DFT results

According to GW (G₀W₀@PBE), tetragonal MgF2 has a theoretical band gap of 11.38 eV. When it is measured, the band gap is 12.0 eV.

At the HISS level, AgCuHgSiS4 in I-4 shows a theoretical band gap of 2.13 eV.

At the r2SCAN meta-GGA level, Au2CdPbS2Se2 in Fmm2, #42 shows a theoretical band gap of 0.00 eV.

According to MS2, Ti6InSn in P-6m2, #187 has a theoretical band gap of 0.00 eV.

At the HSE06 hybrid DFT level, Cu3Ni in Fm-3m (on the lattice of Cu3Al) shows a theoretical band gap of 0.00 eV. Experiment gives unstrained Cu0.75Ni0.25 (alloy, Fm-3m) a band gap of 0 eV (metallic, no gap).

At the HSE06 hybrid DFT level, MgLa2ZrO6 in R-3 shows a theoretical band gap of 6.11 eV.

At the HISS level, WNbC2 in Pmm2, #25 shows a theoretical band gap of 0.00 eV.

According to LDA (VWN), Ti4Zn in I4/mmm, #139 has a theoretical band gap of 0.00 eV.

At the DFT (PBEsol) level, SrZnSeO5 in C2/c, #15 (fixed SrZnTeO5 cell) shows a theoretical band gap of 0.34 eV.

At the DFT (PBEsol) level, BeSe in P42/mnm, #136 (+2% [001] uniaxial strain, lateral dimensions fixed) shows a theoretical band gap of 2.79 eV. As measured, unstrained BeSe (F-43m) has a band gap of 4.0 eV.

According to DD-PBE0, O in C2/m, #12 has a theoretical band gap of 2.97 eV.

At the HISS+SOC level, delafossite CoPdO2 in R-3m shows a theoretical band gap of 0.00 eV. In experiments on it, the band gap is 0 eV (delafossite, metallic, no gap).

At the WC level, Li2BaSrSb2 in P-3m1, #164 shows a theoretical band gap of 0.65 eV.

At the WC level, delafossite AgInO2 in R-3m (-0.8% biaxial strain in the (11-20) plane) shows a theoretical band gap of 0.27 eV. Experiment gives unstrained AgInO2 (α, delafossite, R-3m) a band gap of 1.9 eV.

At the HISS level, MgRuGa in Pmmm, #47 (+0.8% equibiaxial strain in (100)) shows a theoretical band gap of 0.00 eV.

According to HSEsol+SOC, AlGeSi6 in R3, #146 has a theoretical band gap of 0.00 eV.